According to LDA, aluminum nitride has an elastic stiffness coefficient c33 of 373.3 GPa, an elastic stiffness coefficient c44 of 114.7 GPa, a Poisson's ratio (Voigt–Reuss–Hill average) of 0.250, a hardness (Vickers, empirical estimate) of 18.62 GPa, a longitudinal sound speed in the polycrystalline material of 10.53 km s⁻¹ and a polycrystalline transverse sound velocity of 6.082 km s⁻¹. As measured, AlN (P63mc) has a C33 of 388.5 GPa (single crystal, ultrasonic pulse-echo), a C44 of 118 GPa (hexagonal, single crystal, 298 K), a Poisson's ratio of 0.24 (ceramic), a Vickers hardness of 12 GPa (ceramic, hot-pressed), a longitudinal speed of sound of 10.4 km/s and a transverse speed of sound of 6280 m/s (ceramic). According to LDA, cubic CaVO3 (at 3 GPa) has a N(E) within ~0.2 eV of E_F of 0.279 states/eV per atom and a spin polarisation of the electronic states near the Fermi level of 8.74 %. According to LDA, In4GaAlSb6 [P3m1] (remark: doubtful: it includes the strain energy of another functional's geometry) has a heat of formation of -0.1 eV per atom. According to MACE-MPA-0 (machine-learned potential), KNbNCl [P-6m2] has a volume per atom of 17 Å^3/atom. At the PET-MAD-S 1.6 (machine-learned potential) level, CaAgAs [P-62m] (+0.8% biaxial strain in the (0001) plane) shows an E(ε) − E(0) of 1.042 meV/atom and a half-trace of the in-plane stress tensor (compression negative) of 0.961 GPa. According to PBE, Mo3IrO8 [R-3] (-2.4% biaxial strain in the (0001) plane, other dimensions held) has a mean nearest-neighbour (NN) spacing of 2.000 angstrom, a shortest Mo nearest-neighbour distance of 1.993 angstrom and a largest Mo–ligand distance in the first coordination shell of 2.021 angstrom. At the r2SCAN level, hafnia [P42/nmc] (+1% biaxial strain in the (001) plane) shows a calculated VBM–CBM gap of 4.7 eV. In experiments on unstrained HfO2 (amorphous), the band gap is 5.7 eV (electron energy loss spectroscopy). At the PBEsol level, NaTaS3 [R3c] shows a volume per atom of 21 Å^3/atom. According to LDA, BiAsSTe2 [R3m] (remark: doubtful: it includes the strain energy of another functional's geometry) has a heat of formation of -0.1 eV per atom. According to PET-OMAD-S (machine-learned potential), NbTaSi2 [Amm2] (remark: without LO-TO splitting) has a highest Γ-point phonon frequency of 415 1/cm. According to PBE, gold diantimonide [Pa-3] has a N(E) within ~0.4 eV of E_F of 0.430 states/eV per atom. At the MACE-MPA-0+D3(BJ) (machine-learned potential) level, Ga2Al3N2As3 [Cm] (remark: doubtful: it relaxed to a cell whose proportions differ from the given one's by over 8%) shows a heat of formation of -0.5 eV per atom. At the PBEsol level, Co2PdFe [P21/m] shows a calculated VBM–CBM gap of 0.0 eV. According to PBE, AlGaP2 [P3m1] has a lattice parameter along the a axis of 3.881 angstrom, a cell length c of 6.386 angstrom, a crystallographic density D_x of 3.162 g cm⁻³, a mean nearest-neighbour (NN) spacing of 2.380 angstrom, a shortest Al nearest-neighbour distance of 2.376 angstrom and a largest Al–ligand distance in the first coordination shell of 2.390 angstrom. According to PBE, TaNbO5 [Pmc21] (-0.75% uniaxial strain along [010]) has an E(ε) − E(0) of 0.186 meV/atom and a σ (uniaxial, tension positive) of -0.209 GPa. According to r2SCAN, TiNbCrN3 [P-3m1] (P-3m1 order with 33% unlike pairs) has a magnetic moment of 0.3 μB/atom. According to PBEsol, Sr2CoMoO6 [Fm-3m] has a crystallographic density D_x of 5.902 g cm⁻³, a mean nearest-neighbour (NN) spacing of 2.094 angstrom, a lattice parameter along the a axis of 7.827 angstrom and an avg. NN distance at the Co site (6 neighbors) of 1.999 angstrom. According to MACE-MPA-0 (machine-learned potential), GaIn3As3Sb [Pmm2] has a heat of formation of -0.2 eV per atom. At the PBEsol level, Mn3SnC [Pm-3m] (+2% biaxial strain in the (001) plane) shows a magnetic moment of 0.7 μB/atom. Experimentally, unstrained Mn3SnC (cubic antiperovskite, Pm-3m) has a saturation moment per atom of 0.234 μB (powder, 5 K, SQUID magnetization). According to PBEsol, KCu3O2 [R-3m] (at 2.5 GPa) has a lattice parameter along the a axis of 6.102 angstrom, a cell length c of 8.730 angstrom, a crystallographic density D_x of 4.632 g cm⁻³, a mean nearest-neighbour (NN) spacing of 1.924 angstrom and an avg. NN distance at the K site (2 neighbors) of 2.499 angstrom. According to PBE+D3(BJ), strontium stannate [Imma] has a volume per atom of 14 Å^3/atom. Experiment gives SrSnO3 (Pnma) a volume of 13.13 Å³/atom (diffraction). At the PBE level, W7Nb [P-4m2] (remark: doubtful) shows a N(E) within ~0.2 eV of E_F of 0.463 states/eV per atom. At the PET-MAD-S 1.6 (machine-learned potential) level, NaBiSe2 [R-3m] shows a volume per atom of 27 Å^3/atom. According to PBEsol, HfRu2IrO8 [Pmmm] (+4.5% biaxial strain in the (100) plane, other dimensions held) has a calculated VBM–CBM gap of 0.0 eV. According to r2SCAN, HfZr2TiS8 [P-4m2] (remark: doubtful: it includes the strain energy of another functional's geometry) has a heat of formation of -1.4 eV per atom. According to GFN1-xTB (tight binding), Pb4SSeTe2 [R3m] (+1% biaxial strain in the (0001) plane) has a volume per atom of 27 Å^3/atom. At the r2SCAN level, a 2D form of Ga2SeS shows a CBM depth below vacuum of 3.6 eV. At the SevenNet-l3i5 (machine-learned potential) level, HfTiO2 [P-6] shows a Voigt–Reuss–Hill shear modulus of 99.35 GPa, an isotropic Young's modulus in the Voigt–Reuss–Hill (VRH) scheme of 258.8 GPa, an elastic stiffness coefficient c11 of 304.3 GPa, an elastic stiffness coefficient c12 of 160.0 GPa, an elastic stiffness coefficient c13 of 150.8 GPa and an elastic stiffness coefficient c33 of 456.5 GPa. At the PBE level, SnGeSi4N8 [Pm] (+1% biaxial strain in the (001) plane) shows a volume per atom of 12 Å^3/atom. According to r2SCAN, γ-CuTi-type TiAg (+1.6% biaxial strain in the (110) plane) has a volume per atom of 17 Å^3/atom. Experimentally, unstrained TiAg (P4/mmm) has a volume of 17.17 Å³/atom (diffraction). According to Stillinger-Weber (force field), CdZnS2 [Cm] (+5.4% shear strain between [100] and [010]) has an E(ε) − E(0) of 6.691 meV/atom and a shearing stress (τ) of 1.808 GPa. At the PBE level, HfS [P63mc] shows a volume per atom of 21 Å^3/atom.